r2SCAN run on Cu2O(SeO3) in P21/c, at 600 K finished: a-axis phonon thermal conductivity κph = 2.0 W/(m K), lattice thermal conductivity κl in the b direction = 2.3 W/(m K), lattice thermal conductivity along [001] = 1.7 W/(m K)
r2SCAN run on NbIr3Ba4O12 in #166, at 300 K finished: intragranular κ_lat along the a axis (grain size 100 nm) = 3.0 W/(m K), lattice thermal conductivity along the b axis within a single 100 nm grain = 3.0 W/(m K), c-axis lattice thermal conductivity of a single 100 nm grain = 4.2 W/(m K)
r2SCAN run on Bi12SiO20 in #197 finished: optical permittivity ε_opt = 5.24, ε_ion = 46.2, real part of the refractive index = 2.29, refractive index anisotropy (Δn) = 0.000, sub-gap reflectivity R = 0.154, optical polarizability = 76.4 Å³ per formula unit [expt.: electronic permittivity = 5.7 (long-wavelength limit of the refractive index squared), refractive index = 2.65 (at 488 nm)]
r2SCAN run on Pd3Nb2Se8 in #55 finished: mean on-site force constant Φii of Pd = 192 N/m, mean on-site force constant Φii of Nb = 255 N/m, mean on-site force constant Φii of Se = 145 N/m
HSE06 run on PdGd2BaO5 in #127 finished: optical permittivity ε_opt = 4.77, real part of the refractive index = 2.18, refractive index anisotropy (Δn) = 0.096, sub-gap reflectivity R = 0.138, optical polarizability = 17.1 Å³ per formula unit
r²SCAN+U run on BaFeSe2O8 in #2 finished: rms displacement of Ba along the a axis at 298 K = 0.102 angstrom, rms displacement of Ba along the b axis at 298 K = 0.104 angstrom, rms displacement of Ba along c at 298 K = 0.119 angstrom, rms displacement of Fe along the a axis at 298 K = 0.088 angstrom, rms displacement of Fe along the b axis at 298 K = 0.091 angstrom, rms displacement of Fe along c at 298 K = 0.096 angstrom
r²SCAN+U run on Sc2TiVO6 in R3 finished: vibrational free energy at 50 K = 69 meV/atom, vibrational free energy at 100 K = 68 meV/atom, vibrational free energy at 200 K = 62 meV/atom, vibrational free energy at 298 K = 49 meV/atom, vibrational free energy at 600 K = -27 meV/atom, vibrational free energy at 1000 K = -184 meV/atom
PBEsol on HSE06 bands run on wurtzite AlN in #186, electrons as charge carriers finished: phonon cutoff energy = 115 meV